## MnFe₂Ni₉ (P3̄m1, trigonal), (0001) biaxial strain, ε = +1.5%
DFT-PBE results
total magnetic moment per atom: 1.22 Bohr magnetons per atom

## PtNi₃ (C2/m, monoclinic), +1% uniaxial deformation along [001]
DFT-r2SCAN results
total magnetic moment per atom: 0.71 Bohr magnetons per atom
lab value: unstrained Ni0.75Pt0.25 (alloy): saturation moment per atom = 0.44 μB

## sodium iridate (C2/m, monoclinic), +2.4% uniaxial deformation along [010]
HSEsol results
total magnetic moment per atom: 0.17 Bohr magnetons per atom

## barium manganese niobate (P3̄m1, trigonal)
PBE+U results
total magnetic moment per atom: 0.33 Bohr magnetons per atom
lab value: saturation moment per atom = 0.3267 μB (polycrystal, in a saturating field, 1.5 K, dc magnetization up to 35 T)

## Co₂AgPd (P6̄m2, hexagonal)
DFT-PBE results
total magnetic moment per atom: 0.97 Bohr magnetons per atom

## layered Li2MnO3 (C2/m), at 3 GPa
DFT (LDA) results
total magnetic moment per atom: 0.00 Bohr magnetons per atom

## CuAlCr2S6 (R3)
DFT-PBEsol results
total magnetic moment per atom: 0.41 Bohr magnetons per atom

## Mn₂NF (R3̄m, rhombohedral)
revPBE results
remark: not the ground state
total magnetic moment per atom: 1.02 Bohr magnetons per atom

## cubic perovskite lanthanum manganite, at a pressure of 6 GPa
DFT (LDA) results
total magnetic moment per atom: 0.66 Bohr magnetons per atom

## MnMoO₃F₂ (Cmcm, orthorhombic)
PBE+U results
total magnetic moment per atom: 0.00 Bohr magnetons per atom

## TiVCl₆ (P3̄1m, trigonal), -0.8% uniaxial deformation along [0001]
PBE+D3(BJ) results
total magnetic moment per atom: 0.25 Bohr magnetons per atom

## Li2VSe2 (I222)
DFT-r2SCAN results
total magnetic moment per atom: 0.60 Bohr magnetons per atom

## iron (Im3̄m, cubic), starting from a body-centered cubic lattice
DFT-PBEsol results
total magnetic moment per atom: 2.12 Bohr magnetons per atom
lab value: saturation moment per atom = 2.22 μB (from saturation magnetisation)

## Ta2V2Se3STe4, sheet, on the lattice of Ta2Nb2Se3STe4
DFT-PBE results
total magnetic moment per atom: 0.31 Bohr magnetons per atom

## tetrataenite (FeNi)
DFT-PBEsol results
total magnetic moment per atom: 1.57 Bohr magnetons per atom
lab value: Fe0.5Ni0.5 (alloy, Fm-3m): saturation moment per atom = 1.56 μB (single crystal, 300 K, disordered, volume magnetization)

## SrCoMn3O8 (R-3m)
PBE+U results
total magnetic moment per atom: 0.92 Bohr magnetons per atom